{"compound": "TiSiC2", "space_group": "P63mc", "system": "+2% biaxial strain in (0001), no Poisson relaxation", "method": "DFT-PBE", "remark": "without LO-TO splitting", "top zone-centre optical mode [cm^-1]": 753}
{"compound": "ceria (CeO2)", "expt.": "highest zone-centre phonon 462 cm⁻¹ (cubic fluorite, powder, Raman spectroscopy)", "method": "PET-OMat-S (machine-learned potential)", "remark": "without LO-TO splitting", "top zone-centre optical mode [cm^-1]": 416}
{"compound": "NbSiAs", "space_group": "P4/nmm", "method": "DFT-PBE", "remark": "without LO-TO splitting", "top zone-centre optical mode [cm^-1]": 402}
{"compound": "HgBr2", "space_group": "P42/nmc", "method": "r²SCAN+D3(BJ)", "remark": "without LO-TO splitting", "top zone-centre optical mode [cm^-1]": 165}
{"compound": "KLiTe2", "space_group": "P63/mmc", "system": "at 1.5 GPa", "method": "PBE+D4", "remark": "without LO-TO splitting", "top zone-centre optical mode [cm^-1]": 199}
{"compound": "YLuCl6", "system": "nanosheet", "method": "PET-OMat-S (machine-learned potential)", "remark": "without LO-TO splitting", "top zone-centre optical mode [cm^-1]": 280}
{"compound": "In2WO6", "space_group": "P42/mnm", "system": "(001) plane strained biaxially by +2%", "method": "PET-MAD-S 1.6 (machine-learned potential)", "remark": "without LO-TO splitting", "top zone-centre optical mode [cm^-1]": 823}
{"compound": "SrGa2", "space_group": "P6/mmm", "system": "-4.5% uniaxial strain along [1-100]", "method": "DFT-r2SCAN", "remark": "without LO-TO splitting", "top zone-centre optical mode [cm^-1]": 250}
{"compound": "Ge3Sb4", "space_group": "P31c", "method": "DFT-PBEsol", "remark": "without LO-TO splitting", "top zone-centre optical mode [cm^-1]": 208}
{"compound": "Fe4Co3Pt", "space_group": "P4/mmm", "method": "EAM (force field)", "remark": "doubtful: it relaxed to a cell whose proportions differ from the given one's by over 8%; without LO-TO splitting", "top zone-centre optical mode [cm^-1]": 322}
{"compound": "TiW", "space_group": "Cmmm", "system": "(010) plane strained biaxially by +2%", "method": "PET-OMAD-S (machine-learned potential)", "remark": "without LO-TO splitting", "top zone-centre optical mode [cm^-1]": 224}
{"compound": "ScNbSi2", "space_group": "Amm2", "method": "PET-OMat-S (machine-learned potential)", "remark": "without LO-TO splitting", "top zone-centre optical mode [cm^-1]": 362}
{"compound": "Sn3Si2GeO12", "space_group": "P2", "method": "rigid-ion Morse (force field)", "remark": "without LO-TO splitting", "top zone-centre optical mode [cm^-1]": 990}
{"compound": "MoTi2N3", "space_group": "P-3m1", "method": "DFT-PBE", "remark": "without LO-TO splitting", "top zone-centre optical mode [cm^-1]": 580}
{"compound": "tetragonal ZrO2", "system": "(001) plane strained biaxially by -1.2%", "expt.": "unstrained ZrO2 (tetragonal, P42/nmc): highest zone-centre phonon 648 cm⁻¹ (powder, Raman spectroscopy)", "method": "rigid-ion Morse (force field)", "remark": "doubtful; without LO-TO splitting", "top zone-centre optical mode [cm^-1]": 751}
{"compound": "Ga4Al2P3As3", "space_group": "P3m1", "method": "PET-OMat-S+D3(BJ) (machine-learned potential)", "remark": "without LO-TO splitting", "top zone-centre optical mode [cm^-1]": 451}
{"compound": "PdPt3Se3Te", "space_group": "Pm", "method": "MACE-MPA-0 (machine-learned potential)", "remark": "without LO-TO splitting", "top zone-centre optical mode [cm^-1]": 232}
{"compound": "SrPbSn2O6", "space_group": "P4/mmm", "method": "DFT-PBE", "remark": "without LO-TO splitting", "top zone-centre optical mode [cm^-1]": 709}
{"compound": "RuOCl2", "system": "nanosheet", "method": "DFT-PBE", "remark": "without LO-TO splitting", "top zone-centre optical mode [cm^-1]": 782}
{"compound": "PdNi3Si4", "space_group": "Pm", "method": "GFN1-xTB (tight binding)", "remark": "doubtful: it relaxed to a cell whose proportions differ from the given one's by over 8%; without LO-TO splitting", "top zone-centre optical mode [cm^-1]": 322}
{"compound": "LaLuTi2O6", "space_group": "P4/mmm", "method": "MACE-MPA-0 (machine-learned potential)", "remark": "without LO-TO splitting", "top zone-centre optical mode [cm^-1]": 680}
{"compound": "LuTaO4", "space_group": "I-4m2", "method": "MACE-MPA-0 (machine-learned potential)", "remark": "without LO-TO splitting", "top zone-centre optical mode [cm^-1]": 670}
{"compound": "Pb2LaNbO6", "space_group": "Pmm2", "method": "MACE-MPA-0 (machine-learned potential)", "remark": "without LO-TO splitting", "top zone-centre optical mode [cm^-1]": 826}
{"compound": "Zn2HfSiO6", "space_group": "P21/c", "method": "SevenNet-0 (machine-learned potential)", "remark": "without LO-TO splitting", "top zone-centre optical mode [cm^-1]": 782}